First-principles data

At the PBE level, a neutral Sn vacancy in Li4Mg2PbSn (R-3m, rhombohedral) (32 atoms per supercell) shows an average outward displacement of the defect's nearest neighbors of -0.044 Å and a max. displacement of host atoms of 0.117 Å.
At the PBE level, FePt2Ni4 (R-3m, rhombohedral) shows an a of 2.653 Å, a lattice parameter c of 43.94 Å, a mass per unit volume of 12.66 g/cm³, a ⟨dNN⟩ of 2.550 Å and a minimum nearest-neighbour distance of 2.472 Å.
According to PBEsol+D3(BJ), the (010) surface of In2AlPAs2 (Cm, monoclinic) (8.4-Å-thick slab) has an ionisation energy of 5.15 eV.
According to PBE, the (101) surface of LaCuSbO (P4/nmm, tetragonal) (7.6-Å-thick slab) has a γ_surf of 0.63 J m-2.
According to PBE+U, a neutral Ni vacancy in MgNiO2 (R-3m, rhombohedral) (28 atoms per supercell) has a total spin magnetic moment of the cell of 10 μ_B and a largest single-site spin moment (m_max) of 1.630 μ_B.
At the PBEsol level, the (10-10) surface of Sn2PbS3 (P-3m1, trigonal) (14.5-Å-thick slab) (remark: doubtful: it includes the strain energy of another functional's geometry) shows a γ_surf of 0.55 J m-2.
According to revTPSS, the (110) surface of InN (F-43m) (14.1 Å film) has a calculated min. direct gap of 0.322 eV. Experiment gives bulk InN (zincblende, F-43m) a band gap of 0.61 eV (direct).
According to PBEsol, the (110) surface of MnCoAl2 (P4/mmm, tetragonal) (5.9-Å-thick slab) has an E_vac − EF of 4.78 eV.
According to PET-OMat-S+D3(BJ) (machine-learned potential), a substitutional Cl impurity at the S site in Sn3SSe5 (P3m1, trigonal) (on 1 of 4 sublattice sites) has a substitution energy E_sub of -0.72 eV.
At the SevenNet-l3i5 (machine-learned potential) level, a substitutional F impurity at the O site in cuprite Cu2O (on 1 of 8 sublattice sites) shows a substitution energy E_sub of 0.63 eV.
According to PBE+D3(BJ), LuGaO3 (C2/m) (remark: doubtful: it includes the strain energy of another functional's geometry) has a formation enthalpy of -2.73 eV atom⁻¹.
At the rev-vdW-DF2 level, a neutral Te vacancy in WSeTe (P-6m2, hexagonal) (24-atom simulation cell, with respect to the elemental phases) shows a defect formation enthalpy ΔHf of 2.13 eV.
According to PBEsol, ordered MgS0.75Te0.25 (Pm, monoclinic) has a mass per unit volume of 2.685 g/cm³, a ⟨dNN⟩ of 2.487 Å, an a of 9.665 Å, a unit cell dimension b of 4.171 Å, a lattice parameter c of 9.871 Å and a β angle of the conventional unit cell of 93.89 deg.
At the PBEsol level, Hg substituting for Sc in ScAl2N3 (P63mc) (1 in 6) shows a total spin magnetic moment of the cell of 1 μ_B and a largest single-site spin moment (m_max) of 0.175 μ_B.
At the HSE06 level, a substitutional Pb impurity at the Sc site (next to 4 S and 2 Se) in a sheet of ordered Sc2S1.5Se1.5 (on 1 of 8 sublattice sites) (remark: doubtful) shows an E_vac − EF of 5.92 eV.
According to PBEsol, Na2CdSnSe4 (C2/m) has a formation enthalpy of -0.70 eV atom⁻¹.
According to revPBE+D3(BJ), the (11-20) surface of MgCdZn3S5 (R3m, rhombohedral) (3.9-Å-thick slab) has an ionisation energy of 6.07 eV.
At the HSE06@PBE level, the (11-20) surface of ordered CdS0.5Se0.5 (R3m, rhombohedral) (6.3-Å-thick slab) shows a calculated min. direct gap of 2.454 eV.
According to PBE, SiC (I-4m2, tetragonal) (at a (001) biaxial strain of +1%) has an a of 3.133 Å and a lattice parameter c of 4.357 Å.
At the PET-OMat-S (machine-learned potential) level, the (110) surface of TaWMo (Fmm2, orthorhombic) (5.3-Å-thick slab) shows a γ_surf of 2.99 J m-2.
According to PBE, Fe substituting for Co (site 2 of 2) in Co3NiSi8 (Pmmm) (1 in 6) (remark: doubtful: it includes the strain energy of another functional's geometry) has a substitution energy E_sub of 0.55 eV.
At the LDA level, SnCN2H5I3 (Amm2, orthorhombic) shows a volume of 19.5 Å^3/atom. Measurements on SnCN2H5I3 (Amm2) find a volume of 21.13 Å³/atom (340 K, diffraction).
At the PBE+D4 level, the (11-20) surface of ordered Cd0.5Zn0.5O (P3m1, trigonal) (5.2-Å-thick slab) shows a CBM depth below vacuum of 4.67 eV.
At the HSE03 level, the (11-20) surface of Ga5PAs2Sb2 (R3m, rhombohedral) (6.2-Å-thick slab) shows a calculated min. direct gap of 0.744 eV.
At the rev-vdW-DF2 level, TiSnSSe3 (Pm, monoclinic) shows a volume of 23.5 Å^3/atom.
According to PBE+D3(BJ), ReW2MoTe8 (Pm, monoclinic) has a mass per unit volume of 9.398 g/cm³, a ⟨dNN⟩ of 2.721 Å, an a of 6.278 Å, a unit cell dimension b of 3.450 Å, a lattice parameter c of 13.67 Å and a β angle of the conventional unit cell of 94.27 deg.
According to r2SCAN, the (010) surface of CdHgZnTe3 (Imm2) (4.5 Å film) has a γ_surf of 0.20 J m-2.
According to r2SCAN, the (010) surface of HfCoNiSi2 (C2/m, monoclinic) (7.4-Å-thick slab) has a ⟨dNN⟩ of 2.314 Å, a height difference between the highest and lowest nuclei in the film of 5.951 Å and a minimum nearest-neighbour distance of 2.173 Å.
According to PBE, the (001) surface of orthorhombic PtSi (Pnma) (12.0 Å film) has a ⟨dNN⟩ of 2.427 Å, a height difference between the highest and lowest nuclei in the film of 10.98 Å and a minimum nearest-neighbour distance of 2.389 Å.
According to r2SCAN, ordered Sn0.375Si0.5Ge0.125 (Cm, monoclinic) has an electronic DOS in a window of about ±0.4 eV centered on the Fermi energy of 0.137 states/eV per atom and an alloy formation enthalpy from the Cm parent compounds Sn3Ge5 and Sn3Si5 of 2.814 meV/atom.
At the SCAN level, InGaAl2O6 (Cm, monoclinic) (remark: doubtful: it includes the strain energy of another functional's geometry) shows a formation enthalpy of -2.63 eV atom⁻¹.
According to GFN1-xTB (tight binding), NbWMo2S8 (Pmm2, orthorhombic) has an electronic DOS in a window of about ±0.4 eV centered on the Fermi energy of 0.294 states/eV per atom.